First-principles data

## SnO (space group I4/m, no. 87), under biaxial strain of +2.4% in the (100) plane, other dimensions fixed
r2SCAN+rVV10 results
calculated band gap: 1.5 eV
measured: unstrained SnO (P4/nmm): band gap 0.7 eV

## SnInCu2Ni2 (space group P-6m2, no. 187)
PBEsol results
elastic constant C33: 280.7 GPa
elastic constant C44: 27.88 GPa
Poisson's ratio (Hill average): 0.419

## Sn4Pd2Ni (space group Cm, no. 8), -3% equibiaxial strain in (010)
LDA results
density of states within about 0.2 eV of the Fermi level: 0.399 states/eV per atom

## Al4Ni2CoZr (space group P4/mmm, no. 123)
MS-B86bl results
formation energy: -0.5 eV per atom

## HfBi2SrO6 (space group R3, no. 146)
MACE-MPA-0+D3(BJ) (machine-learned potential) results
elastic constant C44: 35.14 GPa
Poisson's ratio (Hill average): 0.397
longitudinal speed of sound in a polycrystal: 4.010 km/s
transverse speed of sound in a polycrystal: 1.658 km/s
elastic Debye temperature: 223.3 K

## MoW4TaP6 (space group P3m1, no. 156)
PET-MAD-S 1.6 (machine-learned potential) results
remark: without LO-TO splitting
highest zone-center phonon: 514 cm⁻¹

## Al7P4Sb3 (space group R3, no. 146), -1% equibiaxial strain in (11-20)
TPSSh results
calculated smallest direct gap: 2.096 eV

## Ba3Y2MoO9 (space group P-3m1)
PBEsol results
remark: doubtful
electron effective mass: 0.89 electron masses

## SnSr2H8 (space group C2/m, no. 12)
OFR2 results
remark: doubtful: it includes the strain energy of another functional's geometry
formation energy: -0.2 eV per atom

## Mn4GaGe3 (space group R3), +3.6% biaxial strain in the (10-10) plane, other dimensions held
PBEsol results
remark: doubtful
spin polarisation near the Fermi level: 2.44 %

## In2Au (space group Pnma, no. 62), under biaxial strain of +2% in the (010) plane, other dimensions fixed
SOGGA11 results
density of states within about 0.4 eV of the Fermi level: 0.394 states/eV per atom

## In3GaAs4 (space group I4/mmm)
HSE06 results
density of states within about 0.2 eV of the Fermi level: 0.513 states/eV per atom

## rock salt KBr, under uniaxial strain of +1.5% in the [111] direction
GW (G₀W₀@r2SCAN) results
calculated band gap: 7.3 eV
measured: unstrained KBr (Fm-3m): band gap 7.4 eV

## Pd2BaSi (space group P63/mmc, no. 194)
PET-OMAD-S (machine-learned potential) results
elastic constant C44: 13.14 GPa
Poisson's ratio (Hill average): 0.357
longitudinal speed of sound in a polycrystal: 3.660 km/s
transverse speed of sound in a polycrystal: 1.728 km/s
elastic Debye temperature: 206.2 K

## Pd7W (space group I4/mmm, no. 139), at a pressure of 3 GPa
r²SCAN results
volume: 15 Å³ per atom

## SiP2O7 (space group P63/m)
revTPSS results
calculated smallest direct gap: 6.223 eV

## ordered Zr0.75Ti0.25O2 (space group Pmm2, no. 25)
TPSS results
hole mass (harmonic mean over directions): 1.599 m_e

## Ag6SeO6 (space group R-3), +2% biaxial strain in the (11-20) plane, other dimensions held
r²SCAN results
remark: doubtful: the gap is so narrow that the bands may be crossed or inverted
calculated band gap: 0.1 eV

## Ta4BaS6 (space group P4/mmm, no. 123)
HSE06 results
calculated band gap: 0.0 eV

## RbLi2BrCl2 (space group Immm)
PBEsol results
calculated band gap: 4.8 eV

## Sr6N2BiAs (space group Fm-3m, no. 225)
optB88-vdW results
remark: doubtful: the gap is so narrow that the bands may be inverted
hole mass (harmonic mean over directions): 0.151 m_e

## ε-FeSi, under uniaxial strain of +1.5% in the [110] direction
PBEsol results
volume: 11 Å³ per atom

## AlHgCsCl6 (space group P312, no. 149)
PBEsol results
bulk modulus: 18 GPa

## Cd2Zn2SeTe3 (space group Pmm2)
PET-OMat-S+D3(BJ) (machine-learned potential) results
bulk modulus: 46 GPa

## NiPd6Co2 (space group Fmmm, no. 69)
r²SCAN results
calculated band gap: 0.0 eV

## GaAl3P2As2 (space group Amm2), -2.4% biaxial strain in the (010) plane, other dimensions held
PBEsol results
energy relative to the unstrained cell: 15.47 meV/atom
mean in-plane stress, positive in tension: -5.023 GPa

## Cd4BeMgS6 (space group Cm, no. 8), same cell size and shape as MgBeHg4S6
PBEsol results
hole mass (harmonic mean over directions): 0.472 m_e

## SnNiIrZr (space group R3m, no. 160), under uniaxial strain of +2.4% in the [11-20] direction
PBEsol results
remark: doubtful: the cells may differ in a second way, such as a distortion that only some of them made, so their differences needn't come from the stated change
shortest distance from Zr to its first shell of neighbours: 2.746 Å

## ZrBi2CaO6 (space group P-6m2, no. 187)
HSE06 results
calculated band gap: 1.6 eV

## Al5Co4Mo (space group P4/mmm, no. 123)
PBEsol results
volume: 12 Å³ per atom

## GaAuSSe (space group P3m1, no. 156)
HSE06+D3(BJ) results
calculated band gap: 0.0 eV

## AlLi2BSe4 (space group I-4, no. 82)
PBEsol results
volume: 20 Å³ per atom